Calculated properties

Task: estimate the TM result for TiCu₄ (#87).
Answer: density of states within about 0.2 eV of the Fermi energy 0.509 states/eV per atom

Q: What does PET-OMAD-S (machine-learned potential) give for Cs3RbSe2 (P-4m2)?
A: The compression modulus is 14 GPa.

Task: estimate the DFT (PBEsol) result for yttrium niobate (#141) (shear strain of +3% between the [100] and [001] directions).
Answer: lowest optical phonon frequency at Γ (imaginary shown as negative) 82.14 cm-1, mean high-frequency relative permittivity 4.085 and isotropically averaged refractive index n(λ → ∞) 2.021

Q: What does hybrid DFT (HSE06) give for RhGaS (#31) (uniaxial [010] strain of -1%)?
A: The calculated E_g (direct) is 1.128 eV, the E_strained − E_unstrained is 0.982 meV/atom and the uniaxial stress (+ tensile, − compressive) is -1.941 GPa.

Q: What does hybrid DFT (HSE06) give for TiCu₂Al₂ (#139)?
A: The compression modulus is 115 GPa.

Q: What does HSE06+BSE give for Ba2TiGeO6 (Fm-3m)?
A: The ground-state direct-exciton binding energy is 0.612 eV and the refractive index at λ = 589 nm from the Bethe–Salpeter equation is 2.401.

Task: estimate the DFT (PBEsol) result for K2MnCl4Br2 (I4/mmm) (+2.4% biaxial strain in the (001) plane).
Answer: calculated band gap E_g 0.7 eV

Q: What does AK13 give for barium aluminum tantalate (#225) (remark: doubtful)?
A: The directionally averaged hole effective mass (harmonic mean) is 1.410 m_0.

Task: estimate the DFT (PBEsol) result for Ti₅W₃ (#123).
Answer: average volume per atom 16 Å3/atom

Task: estimate the hybrid DFT (HSE06) result for Y₂Sc₃In₂N₇ (#160) (-3% (0001) biaxial strain).
Answer: average volume per atom 12 Å3/atom

Task: estimate the DFT (PBEsol) result for Ni₃AgAu₂In₆ (#148).
Answer: formation energy per atom -0.1 eV atom⁻¹

Task: estimate the hybrid DFT (HSE06) result for VIr₃ (#194).
Answer: lowest optical phonon frequency at Γ (imaginary shown as negative) 86.59 cm-1

Task: estimate the DFT (PBEsol) result for InGaTlSb₃ (#9).
Answer: lowest optical phonon frequency at Γ (imaginary shown as negative) 27.27 cm-1

Task: estimate the DFT (r2SCAN) result for Ag₂H₆P₂IBr (#6).
Answer: calculated E_g (direct) 2.830 eV

Task: estimate the DFT (PBEsol) result for cubic copper nitride.
Answer: average volume per atom 14 Å3/atom
Experiment gives it a volume of 13.87 Å³/atom (diffraction).

Q: What does DFT (PBEsol) give for Cs₂SrSn₂S₄ (#12)?
A: The average volume per atom is 31 Å3/atom.

Task: estimate the DFT (r2SCAN) result for MgZn₄SeTe₄ (#44).
Answer: calculated band gap E_g 1.8 eV

Task: estimate the LAK result for TaVIr₁₀ (#12) (remark: doubtful: it includes the strain energy of another functional's geometry).
Answer: formation energy per atom -0.4 eV atom⁻¹

Q: What does SCAN+rVV10 give for Cs₂RbTlCl₄ (#139) (uniaxial [001] strain of -1%)?
A: The average volume per atom is 37 Å3/atom.

Q: What does DFT (r2SCAN) give for beta″-MgAl₃ (cell parameters taken from MgGa₃)?
A: The room-temperature resistivity is 4 μΩ·cm.

Task: estimate the DFT (PBEsol) result for Pt₃MgO₆ (#65).
Answer: average volume per atom 11 Å3/atom

Task: estimate the PET-OMat-S (machine-learned potential) result for potassium tellurate (#139).
Answer: VRH shear modulus G 38.18 GPa, Hill-averaged Young's modulus 94.77 GPa, C11 180.3 GPa, C12 19.19 GPa, C13 23.77 GPa and C33 84.77 GPa

Task: estimate the hybrid DFT (HSE06) result for InAlGa₂Se₆ (#8).
Answer: calculated band gap E_g 1.4 eV

Task: estimate the r2SCAN+D3(BJ) result for TiPt₂Se₄Te₂ (#164) (uniaxial [112̄0] strain of +1%).
Answer: unit cell dimension a 3.791 Å, length of lattice vector c 16.52 Å, crystal density 8.098 g/cm³, nearest-neighbor distance averaged over all atoms 2.583 Å, shortest Pt–neighbor distance in the first coordination shell 2.545 Å and longest Pt–X distance (X = first-shell neighbor) 2.629 Å